GaAlCo<sub>2</sub>Cr<sub>2</sub> in Aem2 (superlattice, 2/2 stacking) was studied in MACE-MPA-0 (machine-learned potential), where its K<sub>0</sub> equals 136 GPa.

Within PBEsol+DMFT, LaFeGe3 in I4mm is found to have a largest long-lived d-shell local moment in the paramagnetic state of 0.248 μB, a largest instantaneous d-electron local moment of 1.708 μB and a m*/m<sub>band</sub> of 1.257.

Within DFT-LDA, Hf2Zr2C3S in Cmmm (1 + 1 superlattice) is found to have an electronic density of states near the Fermi level (within about 0.4 eV) of 0.274 states/eV per atom.

Within GGA-PBEsol, V5Ru in Cmmm is found to have a formation energy from the elements of -0.23 eV/atom.

Within MACE-MPA-0 (machine-learned potential), TaFe2Ni2Zn in P-4m2 (2 + 2 superlattice) is found to have a formation energy from the elements of -0.13 eV/atom.

C15 Co<sub>2</sub>Ti in Fd-3m was studied in GGA-PBEsol, where its volume per atom equals 11.7 Å3/atom. Experimentally, it has a volume of 12.55 Å³/atom (diffraction).

Within r2SCAN+rVV10, ordered ZrIn0.5Ga0.5 in Cmmm is found to have a R(589 nm) of 47.91 %, a refractive index at 589 nm of 3.135, an optical extinction coefficient at a wavelength of 589 nm of 2.642, a refractive index at 193 nm of 1.591 and an optical extinction coefficient at a wavelength of 193 nm of 2.594.

SnO in Pmn2<sub>1</sub> was studied in GLLB-SC, where its average electron effective mass equals 0.36 m₀.

LiIrNiGa in F-43m was studied in HSE, where its electronic density of states near the Fermi level (within about 0.4 eV) equals 0.255 states/eV per atom.

ErPS4 in I41/amd was studied in r²SCAN, where its net magnetic moment μ equals 0.50 μB per atom.

Sn<sub>2</sub>AuCuU<sub>2</sub> in P-6m2 (superlattice, 1/1 stacking) was studied in r²SCAN, where its net magnetic moment μ equals 1.04 μB per atom.

NdYGa4Sb2 in P4/mmm (1 + 1 superlattice) was studied in HSE, where its net magnetic moment μ equals 0.38 μB per atom.

Within r2SCAN+D3(BJ), GeBiSe in C2/m is found to have a cell length a of 11.69 Å, a unit cell dimension b of 4.290 Å, a unit cell dimension c of 7.097 Å, a density ρ of 6.732 g/cm^3, a mean NN distance of 2.521 Å and a ∠(a, c) of the conventional cell of 90.14 degrees.

Within r²SCAN, Sn<sub>2</sub>Nb<sub>3</sub>Hf<sub>3</sub> in R32 (superlattice, 1/1 stacking) is found to have an electronic density of states near the Fermi level (within about 0.4 eV) of 1.181 states/eV per atom.

Within GGA-PBEsol, YGe<sub>3</sub> in Cmcm is found to have a volume per atom of 20.0 Å3/atom.

AlTiRu<sub>4</sub>Nb<sub>2</sub> in P4/mmm (superlattice, 2/2 stacking) was studied in GGA-PBEsol (remark: doubtful: the average over energy may be far from the value at the Fermi level itself, and can even change the other way), where its electronic density of states near the Fermi level (within about 0.4 eV) equals 0.626 states/eV per atom.